PBE run on Co2MnAl (Fm-3m) finished: maximum local magnetic moment = 2.60 μ_B, spontaneous magnetization = 1.01 T, magnitude of the spin polarization at the Fermi level = 82 %, energy of the lowest non-ferromagnetic order relative to the ferromagnetic state = 84 meV per magnetic atom [lab value: saturation magnetisation = 0.988 T (bulk)]
r2SCAN+U run on hausmannite (manganomanganic oxide) finished: enthalpy of formation = -2.06 eV per atom [lab value: formation enthalpy = -1386 kJ/mol (powder, 298.15 K, solid-state cell emf)]
PBE run on La2Co15Br2 (P-3) finished: enthalpy of formation = -0.25 eV per atom
r2SCAN+rVV10 run on YMnAsO (P4/nmm) finished: mass density = 4.46 g/cm³, decomposition energy ΔE_d (compound minus competing phases) = 226 meV per atom, crystal binding energy relative to isolated atoms = 5.38 eV per atom